Q: What does PET-OMat-S (machine-learned potential) give for HfZr₂NbN₄ in No. 166?
A: The incompressibility is 252 GPa.

Q: What does HSE12s give for the (11-20) surface of Hg2ZnTe3 in P3m1 (9.0 Å film) (remark: doubtful: it includes the strain energy of another functional's geometry)?
A: The specific surface energy is 0.16 J/m2.

Task: estimate the hybrid DFT (HSE06) result for Pt₃Sn₄ in No. 12 (remark: doubtful: it includes the strain energy of another functional's geometry).
Answer: ΔEf -0.58 eV atom⁻¹

Task: estimate the PET-OMat-S (machine-learned potential) result for BaCaIrGa in R3m.
Answer: frequency of the lowest Γ-point optical mode (negative values denote imaginary frequencies) 57.77 cm-1

Task: estimate the hybrid DFT (HSE06) result for a neutral vacant Mg site (Vac_Mg) (site 2 of 2) in Mg₃GeSi₄N₈ in No. 5 (supercell size: 32 atoms).
Answer: calculated largest Eg near the Fermi energy 1.838 eV and calculated HOMO-LUMO energy gap ΔEHL 1.838 eV

Q: What does optB86b-vdW give for the (110) surface of AgZnGa in I4mm (12.2 Å film)?
A: The work function Φ is 4.38 eV.

Q: What does BEEF-vdW give for a (112̄0)-cut slab of RhCo₃Pt (approx. thickness 8 Å, Ir instead of the outermost Rh)?
A: The density of states within about 0.2 eV of the Fermi energy is 1.239 states/eV per atom, the electron spin polarization in an energy window around EF is -35.46 % and the largest on-site spin moment is 1.939 μ_B.

Task: estimate the optB88-vdW result for TaW₂Mo₅ in No. 131 (remark: doubtful: it includes the strain energy of another functional's geometry).
Answer: ΔEf -0.07 eV atom⁻¹

Task: estimate the SevenNet-0 (machine-learned potential) result for a neutral La interstitial in LaPt3Al2 in Cmcm (24-atom cell, from the pure elements).
Answer: defect formation energy 1.54 eV

Q: What does DFT (PBEsol) give for Co₄ZnGa₃ (112̄0) in No. 166 (8.0 Å thick)?
A: The density of states within about 0.2 eV of the Fermi energy is 1.089 states/eV per atom.

Q: What does hybrid DFT (HSE06) give for Y₄Sc₃ (101) in No. 139 (3.4 Å thick)?
A: The calculated energy band gap is 0.00 eV.

Q: What does DFT (r2SCAN) give for Ag substituting for Pt (next to 4 Au and 8 Pt) in Pt6AuIn in P4/mmm (1 in 24)?
A: The density of states within about 0.4 eV of the Fermi energy is 0.803 states/eV per atom.

Q: What does r²SCAN+D3(BJ) give for a P substitutional on O (P_O) (site 3 of 3) in silica in No. 40 (site fraction 1/24)?
A: The net spin magnetisation per cell is 1 μ_B and the largest on-site spin moment is 0.356 μ_B.

Task: estimate the DFT (PBEsol) result for ordered BaMo₀.₅W₀.₅O₃ in No. 225.
Answer: calculated energy band gap 0.00 eV

Task: estimate the vdW-DF-cx result for a Se substitutional on B (Se_B) in W₂FeB₂ in No. 127 (site fraction 1/12) (remark: doubtful: it includes the strain energy of another functional's geometry).
Answer: substitutional energy 5.36 eV

Q: What does DFT (PBEsol) give for CsCO₃ (112̄0) in No. 167 (8.9 Å thick)?
A: The specific surface energy is 0.15 J/m2.

Task: estimate the rMS-RPBEl result for Fe₂AlB₂ MAB phase.
Answer: calculated energy band gap 0.00 eV
In the lab, Fe2AlB2 (Cmmm) shows a band gap of 0 eV (metallic, no gap).

Q: What does MACE-MPA-0 (machine-learned potential) give for NbCoPtAl in No. 22?
A: The incompressibility is 194 GPa.

Task: estimate the DFT (r2SCAN) result for Ir3Si in I4/mcm.
Answer: lattice parameter a 5.254 Å and c-axis lattice parameter 7.994 Å
In the lab, Ir3Si (I4/mcm) shows a = 5.222, c = 7.954 Å (U3Si type).

Task: estimate the DFT (PBEsol) result for calcium nitride (101̄1) in No. 164 (8.9 Å thick).
Answer: calculated direct band gap 1.112 eV
Measurements on bulk Ca3N2 (α, anti-bixbyite, Ia-3) find a band gap of 1.55 eV.

Task: estimate the r²SCAN+D3(BJ) result for an ultrathin sheet of ZrWMoS₆ in No. 8 (1-layer slab).
Answer: CBM depth below vacuum 5.92 eV

Q: What does HSE06+D3(BJ) give for an ultrathin sheet of ordered In₂S₁.₅Se₁.₅ in No. 6 (1-layer slab)?
A: The calculated energy band gap is 1.17 eV.

Task: estimate the DFT (PBEsol) result for YScRhPd in Imm2.
Answer: aggregate shear-wave velocity VS 2.095 km/s and Debye temperature derived from elastic moduli 266.2 K

Q: What does hybrid DFT (HSE06) give for vacancy-ordered double perovskite cesium hafnium bromide (111) in No. 225 (12.4 Å thick)?
A: The average nearest-neighbor distance is 2.888 Å, the z_max − z_min of the slab's atomic positions is 9.463 Å and the smallest interatomic separation is 2.604 Å.

Q: What does DFT (r2SCAN) give for ZnSnPSb in Cc?
A: The effective mass of electrons is 0.05 mₑ.

Q: What does DFT (PBEsol) give for a (100)-cut slab of LaCoNiP₂ (approx. thickness 8 Å, Gd instead of the outermost La)?
A: The average nearest-neighbor distance is 2.342 Å, the thickness excluding van der Waals radii is 5.916 Å and the first-neighbor distance from a substitutional site to the film's host atoms is 2.934 Å.

Q: What does MS-B86bl give for an As substitutional on O (As_O) (next to 1 Cu) in a sheet of Sn₃CuO₄ (doped with 25% arsenic)?
A: The density of states within about 0.4 eV of the Fermi energy is 0.255 states/eV per atom.

Task: estimate the DFT (r2SCAN) result for RhAl6Ge2 in P31m.
Answer: density of states within about 0.4 eV of the Fermi energy 0.205 states/eV per atom

Task: estimate the SCAN+rVV10 result for K₂FeRuO₆ in No. 160.
Answer: density of states within about 0.4 eV of the Fermi energy 0.178 states/eV per atom, electron spin polarization in an energy window around EF 0.70 % and largest on-site spin moment 1.647 μ_B

Q: What does DFT (r2SCAN) give for ordered In₀.₆Ga₀.₂Al₀.₂Sb (100) in No. 44 (9.0 Å thick)?
A: The specific surface energy is 0.49 J/m2.

Q: What does DFT (r2SCAN) give for palladium (0001) in No. 166 (13.6 Å thick)?
A: The calculated energy band gap is 0.00 eV.
Measurements on bulk Pd (phase not stated) find a band gap of 0 eV (a metal, no gap).

Q: What does HSE06+D3 give for a sheet of SrCdAsI in R-3m (1 layer)?
A: The cleaving energy is 0.13 J/m2.